Cu3SbS2Te2 (space group Cmm2, No. 35) by DFT-LDA (remark: doubtful: it includes the strain energy of another functional's geometry) → heat of formation 0.1 eV/atom
Ag2PbO2 (space group C2/c, No. 15), (010)-plane biaxial strain: +2.4% by r²SCAN+rVV10 → mean atomic volume 17 Å³/atom [experimental value: unstrained Ag2PbO2 (C2/c): volume = 17.34 Å³/atom (diffraction)]
Rh3Zn2In (space group P4/mmm) by MS-PBEl → density of states within about 0.2 eV of the Fermi energy 0.367 states/eV per atom
Fr2CaCl4 (space group I4/mmm, No. 139) by LDA+SOC (remark: doubtful: it includes the strain energy of another functional's geometry) → heat of formation -2.3 eV/atom
NbCu (space group Cmcm) by r²SCAN (remark: doubtful) → ⟨vF⟩ 4.456 10⁵ m/s
GaAl6BN8 (space group P-4m2, No. 115), (001)-plane biaxial strain: +2% by HSE → theoretical smallest direct gap 4.225 eV
Ti2Ru3Sb2 (space group R3m, No. 160) by r²SCAN+SOC → heat of formation -0.6 eV/atom
Hf2SnSSe5 (space group Cm) by r²SCAN+D3(BJ) → smallest first-neighbour distance of hafnium 2.518 Å, longest Hf–neighbour distance in the first coordination sphere 2.711 Å
RbKSe (space group P42/mmc, No. 131) by MS-B86bl → mean atomic volume 44 Å³/atom
GeSnSe2 (space group P4/mmm) by SCAN0 → mean atomic volume 24 Å³/atom
Na3AuO (space group Pm-3m, No. 221) by SevenNet-0 (machine-learned potential) → polycrystalline longitudinal sound velocity 3.557 km/s, polycrystalline transverse sound velocity 2.055 km/s, Debye characteristic temperature from elastic data 250.4 K
KLi3O2 (space group Pn-3m, No. 224) by GGA-PBEsol → mean atomic volume 13 Å³/atom